Calculated properties

formula & symmetry & case & theory & remark & result & measured \\
\hline
(001) Ba3Er2O5I2 surface & I4/mmm, no. 139 & - & r2SCAN & 4f levels left out & ionization energy (IE) calculated with a semilocal XC functional 6.63 eV; semi-local DFT electron affinity (EA) 2.34 eV & - \\
(121) Ni4Si surface & I4/m, no. 87 & - & RPBE & - & adsorption energy of CO calculated with the RPBE functional -1.70 eV & - \\
Ba2Ca2As2O & I4/mmm, no. 139 & - & r2SCAN+rVV10 & - & formation energy -2.00 eV/atom & - \\
HoSc(BO3)2 & R-3, no. 148 & - & derived from a search for surface states (r2SCAN) & may differ on a face or cut of like energy; 4f levels left out & fraction of the bulk semilocal band gap retained at the surface 90 % & - \\
(110) AuSn3Se2 surface & I4/mmm, no. 139 & - & r2SCAN & - & surface formation energy 0.26 J/m^2 & - \\
beta-trisilicon tetranitride & - & neutral vacant nitrogen site & r2SCAN & - & net magnetic moment of the vacancy supercell relative to the pristine supercell 1 μ_B & - \\
(001) Ni3Ge4 surface & C2/m, no. 12 & no spin & r2SCAN & - & work function φ 4.53 eV & - \\
Y16TaMo15O48 & P-1, no. 2 & - & r2SCAN+U & - & formation energy -2.97 eV/atom & - \\
HfTi7Sn16O32 & I222 & - & r2SCAN & - & compression modulus 72 GPa & - \\
KZnAs & P4/nmm, no. 129 & - & r2SCAN & - & net spin moment 0.00 μB/atom & - \\
(10-10) Zr2SnN surface & P6_3/mmc, no. 194 & - & r2SCAN & - & r2SCAN E_ads(H2O, molecular) -0.79 eV & - \\
(010) NiVTe2 surface & Pmna, no. 53 & - & r2SCAN & - & ΔE_H* (r2SCAN) 0.39 eV; E_ads of OH (r2SCAN) 1.333 eV; r²SCAN adsorption energy difference ΔE_H − ΔE_OH -0.94 eV & - \\
(100) tetragonal strontium nickel molybdate surface & - & - & HSE06, as a correction to r2SCAN+U+rVV10 & about 0.7 eV less on a face of like energy & IP_HSE06 6.92 eV; electron affinity (EA) from the HSE06 hybrid functional 3.51 eV & - \\
Sc2CuAl3 & R-3m, no. 166 & - & PBEsol & - & G-modulus 69 GPa; elastic modulus 168 GPa & - \\
ScInSe2 & R-3m, no. 166 & - & r2SCAN, harmonic & - & frequency of the lowest-lying optic mode at the Brillouin-zone centre (r²SCAN, imaginary taken as negative) 42 cm⁻¹; max. phonon frequency at q = 0 (r2SCAN, without NAC) 270 cm⁻¹; min. cell-doubling phonon freq. (r2SCAN, imaginary as negative) -8 cm⁻¹; most negative vibrational frequency with the r2SCAN meta-GGA (0 if all frequencies are real) -8 cm⁻¹; maximum phonon energy ħω_max (r²SCAN) 291 cm⁻¹ & - \\
Hg3SeS2 & C2, no. 5 & - & r2SCAN & - & G-modulus 11 GPa; elastic modulus 27 GPa & - \\
vanadium(IV) selenide & P6_3/mmc, no. 194 & - & rev-vdW-DF2 & - & formation energy -0.72 eV/atom & - \\
La3ScO6 & R-3 & - & r2SCAN+rVV10, averaged at 300 K & - & avg. m_h* 5.56 m0 & - \\
KHoSe2 & R-3m, no. 166 & - & r2SCAN+rVV10 & - & volume 28.1 Å³/atom & - \\
TiV2O4 & Cmmm, no. 65 & - & r2SCAN+U & - & net spin moment 0.00 μB/atom & - \\
Li4TaNb3O12 & R3, no. 146 & - & HSE06 & - & calculated bandgap 5.04 eV & LiNb0.75Ta0.25O3 (alloy, R3c): band gap 4.1 eV (diffuse reflectance) \\
(20-1) Cu2TiTe3 surface & C2/m, no. 12 & - & r2SCAN & on (20−1), N next to Ti, H to Te and Ti & dissociation barrier of adsorbed NH3 (r2SCAN) 1.99 eV; E_a(NH3(g) dissociative adsorption, r2SCAN) 1.09 eV; adsorption energy ΔE_ads of NH3 dissociated into neighboring fragments, calculated with r2SCAN 1.02 eV; E_TS(NH3 dissociation, r²SCAN) 1.09 eV & - \\
orthoenstatite-type magnesium metagermanate & - & - & r2SCAN & - & G-modulus 66 GPa; elastic modulus 166 GPa & - \\
Sm3NS3 & Pnma & interstitial In & the study of a defect in HSE06 (with r2SCAN's lattice and size correction) & 4f levels left out & HSE06 donor charge transition level below the conduction band minimum 0.10 eV; HSE06-calculated depth ΔE of the deepest defect level from the closer of E_c and E_v 1.07 eV & - \\
Rb4AuI3 & Cmmm, no. 65 & - & HSE06 & - & calculated bandgap 3.86 eV & - \\
Ho2Pd3Al9 & Cmcm, no. 63 & - & r2SCAN & - & density 6.30 g/cm³; ΔE vs. competing phases 14 meV per atom; total DOS at the Fermi energy 0.50 per eV per atom & - \\
Hg2CdZnS4 & I-42m, no. 121 & - & a search for surface states (r2SCAN+rVV10) & - & calculated surface electronic gap from a semilocal exchange-correlation functional 0.75 eV & - \\
Mg2HgS3 & Cmc2_1, no. 36 & - & HSE06 & - & formation energy -1.13 eV/atom & - \\
Sr8Cr7O28(SeO4) & P1, no. 1 & - & r2SCAN & - & net spin moment 0.00 μB/atom & - \\
KBaNi4P4 & P4/mmm & (001) surface, slab: large & r2SCAN & - & ΔE_C* (r2SCAN) 3.18 eV; ΔE_O* (r2SCAN) -0.94 eV; r2SCAN adsorption energy of C relative to that of O 4.12 eV & - \\
CdAl4As4Se & R3m, no. 160 & - & HSE06 with spin-orbit coupling where it matters, at 300 K & - & HSE06 hole DOS mass 0.65 m0 & - \\
Cu2ZnIn2S5 & Cm & - & DD-r2SCANH with spin-orbit coupling & - & calculated bandgap 1.14 eV & - \\